When Al2Ga4AsSb5 in C2 (ε_biax = +1% in the (001) plane, all other strains zero) is calculated with HSE, the calculated lowest direct bandgap is 0.969 eV, the directionally averaged hole effective mass (harmonic mean) is 0.127 m_e, the energy relative to the unstrained structure is 2.157 meV atom⁻¹ and the mean biaxial stress (tension positive) is 1.319 GPa. We ran HSE on 3R β-CuCNS in R3m and found that its calculated lowest direct bandgap is 3.798 eV and its median energy of optical excitations is 6.771 eV. When CuCNS (rhombohedral beta-CuCNS, R3m) is measured, the smallest direct gap is 3.84 eV (film, UV-vis absorption). When LaTaO4 (lanthanum tantalate) in I41/amd is calculated with r²SCAN, the calculated lowest direct bandgap is 5.077 eV. We ran GW (G0W0 from r²SCAN) on CdAg2GeS2Se2 in Fmm2 and found that its calculated lowest direct bandgap is 1.124 eV. When C10H4Br2N4S4 in P21/c (at 3 GPa) is calculated with HSE06+D3(BJ), the calculated lowest direct bandgap is 1.898 eV. We ran PBEsol0 on C3H3BrN2S3 in P21/m and found that its calculated lowest direct bandgap is 3.069 eV. We ran DD-r²SCANH on La2Se2HF in P-6m2 and found that its calculated lowest direct bandgap is 3.355 eV. We ran revPBE0 on PS3F in Pc (+3.6% biaxial strain in the (100) plane, other dimensions held) and found that its calculated lowest direct bandgap is 4.264 eV. We ran mBEEF on KPbBr3 in R-3c and found that its calculated lowest direct bandgap is 2.776 eV. We ran HSE on BeHg2SeTe2 in P3m1 and found that its calculated lowest direct bandgap is 0.498 eV. We ran SCAN0 on Al6GaSb4As3 in R3m ((0001)-plane biaxial strain: +3%) and found that its calculated lowest direct bandgap is 1.528 eV. We ran HSE06+D3 on C3H5NS2 in P-1 (under 4.5 GPa) and found that its calculated lowest direct bandgap is 3.476 eV and its directionally averaged hole effective mass (harmonic mean) is 0.926 m_e.